{"compound": "TiNbNiSi2", "space_group": "Cm", "system": "helium interstitial (He_i)", "method": "r2SCAN", "single-atom helium binding energy in the host [eV]": -1.89, "relaxation volume of one He interstitial [Å3]": 3.5, "change in total magnetization of the cell upon insertion of one He atom [Bohr magnetons]": 0.00}
{"compound": "Pm2SnI2", "space_group": "R-3m", "method": "r2SCAN+rVV10", "average volume per atom [A^3/atom]": 37.1}
{"compound": "RbLiZnO2", "space_group": "I-4m2", "method": "r2SCAN", "ρ [g/cm^3]": 4.51, "decomposition energy (negative if stable) [meV/atom]": -23, "cohesive energy [eV/atom]": 3.58}
{"compound": "NaTa3N5", "space_group": "Cmcm", "method": "PBE", "ρ [g/cm^3]": 9.81, "decomposition energy (negative if stable) [meV/atom]": 40, "cohesive energy [eV/atom]": 6.72, "total DOS at the Fermi energy [per eV per atom]": 0.28}
{"compound": "pyrochlore Lu2Ti2O7", "space_group": "Fd-3m", "method": "r2SCAN", "enthalpy of formation [eV/atom]": -3.60}
{"compound": "Mg2Ir2Al", "space_group": "I4/mmm", "method": "r2SCAN", "enthalpy of formation [eV/atom]": -0.67}
{"compound": "Cs4Rb6Cd2O7", "space_group": "P-1", "method": "r2SCAN", "calculated bandgap [eV]": 1.25}
{"compound": "GaCl", "space_group": "C2/m", "method": "r2SCAN+rVV10, averaged at 300 K", "average effective mass of holes [m_e]": 0.17}
{"compound": "LaNi (010) surface", "space_group": "Cmcm", "system": "treated as non-magnetic", "method": "r2SCAN+rVV10", "γ_surf [J m-2]": 0.78}
{"compound": "CoO2", "space_group": "I4/m", "system": "treated as non-magnetic", "method": "PBE", "enthalpy of formation [eV/atom]": -0.91}
{"compound": "Pb3Mg4TiO12", "space_group": "P1", "method": "G₀W₀@r2SCAN", "calculated fundamental band gap from G₀W₀ [eV]": 2.97}
{"compound": "palladium deposited at 0.05 monolayers per second on the (100) face of palladium at 350 K", "method": "PBE barriers and bonds in kinetic Monte Carlo", "common logarithm of the number of islands per square centimeter": 13.03, "uncoated seed fraction at a nominal thickness of 1 ML [%]": 14.7}
{"compound": "BPSe2S2", "space_group": "P-4", "method": "r2SCAN+rVV10", "calculated smallest valence-to-conduction band separation at the same k-point [eV]": 1.90}
{"compound": "La3Y", "space_group": "Pm-3m", "method": "PBE", "ρ [g/cm^3]": 5.84, "cohesive energy [eV/atom]": 4.21, "total DOS at the Fermi energy [per eV per atom]": 1.49}
{"compound": "Si: silicon with 1 C and 2 H added, structure f76d47", "method": "Our DFT code (PBEsol)", "energy change from the start [eV]": -0.25}
{"compound": "Pb2Cu2Ge3O9", "space_group": "P-1", "system": "treated as non-magnetic", "method": "HSE06+D3", "enthalpy of formation [eV/atom]": -1.34}
{"compound": "KYS2", "space_group": "R-3m", "method": "r2SCAN", "enthalpy of formation [eV/atom]": -2.19}
{"compound": "LiMgH3", "space_group": "R3c", "method": "r2SCAN", "average volume per atom [A^3/atom]": 9.4}
{"compound": "Gd3Sc3Pd2Pt", "space_group": "P-62m", "system": "hydrogen interstitial (H_i)", "method": "r2SCAN", "single-atom hydrogen binding energy in the host [eV]": 0.69, "relaxation volume of one H interstitial [Å3]": 1.2, "change in total magnetization of the cell upon insertion of one H atom [Bohr magnetons]": -0.45}
{"compound": "hexagonal 4H-SiC grown at T = 1750 °C (anion share 1) and doped to 10^19.6 cm⁻³ with aluminum and to 10^19.8 cm⁻³ with germanium", "method": "VASP (PBEsol with hybrid band edges)", "remark": "in holes, at the solubility limit", "log10 doping limit (cm⁻³)": 17.39}
{"compound": "Cs6PdS2", "space_group": "P-31m", "method": "r2SCAN+rVV10", "calculated bandgap [eV]": 1.32}
{"compound": "InAs–GaAs alloy (47% GaAs) doped with Mg to 10^18.5 cm⁻³, grown at 850 °C, anion share 0.6 and a hydrogen partial pressure of 10^−1 bar, with a post-growth anneal at 400 °C", "method": "VASP (PBEsol with hybrid band edges)", "log10 hole carrier concentration (cm-3)": 18.49, "log₁₀ of the concentration of compensating charges in cm⁻³": 16.53, "log₁₀ of the solubility C_sol in cm⁻³": 19.34, "chemical potential excess over saturation [eV]": -0.273}
{"compound": "PaOI2", "space_group": "R3m", "method": "r2SCAN+rVV10", "remark": "the magnetic order is undecided", "largest atomic magnetic moment [Bohr magnetons]": 0.64, "magnetization [T]": 0.11, "FM stabilisation energy against the most favourable competing order [meV per magnetic atom]": 0.0}
{"compound": "alpha-GaO(OH)", "space_group": "Pnma", "method": "r2SCAN", "enthalpy of formation [eV/atom]": -1.72, "measured": "formation enthalpy -705.1 kJ/mol (powder, from solubility measurements and heat-capacity entropy)"}
{"compound": "Cs3TeI", "space_group": "P21/m", "method": "r2SCAN+rVV10", "total magnetic moment per atom [μB/atom]": 0.00}
{"compound": "Al39Ga9N48 doped with tin and strained to +1%", "method": "HSE (32% exact exchange) with Kumagai-Oba charge correction", "depth of the (+1/−1) charge-state transition level [eV]": 0.726, "correlation energy (U) [eV]": -0.220, "Franck-Condon ionization energy [eV]": 2.15}
{"compound": "Pd2Ga", "space_group": "Pnma", "method": "r2SCAN", "calculated bandgap [eV]": 0.00}
{"compound": "KAlF4", "space_group": "P4/mbm", "method": "HSE06", "calculated bandgap [eV]": 9.55}
{"compound": "VRe2Si2", "space_group": "I4/mmm", "method": "a learned potential, on a structure that the potential relaxed and DFT didn't", "volume of the MLFF-optimized structure without DFT optimization [A^3/atom]": 13.26, "energy of formation ΔE_f from a machine-learned interatomic potential at the geometry optimized with that potential rather than DFT [eV/atom]": -0.386, "MLP-predicted formation energy with respect to competing phases for a structure relaxed by the MLP only, without DFT [meV/atom]": 4}
{"compound": "Mg3TeO6", "space_group": "R3", "method": "r2SCAN", "ρ [g/cm^3]": 4.68, "decomposition energy (negative if stable) [meV/atom]": 11, "cohesive energy [eV/atom]": 4.78, "measured": "Mg3TeO6 (R-3): density 4.45 g/cm³ (single crystal, X-ray density, X-ray diffraction)"}
{"compound": "CsCl-type MgPd (210) surface", "method": "r2SCAN", "electron work function [eV]": 3.80}
{"compound": "ilmenite-type KSbO3", "method": "HSE06", "calculated smallest valence-to-conduction band separation at the same k-point [eV]": 4.81}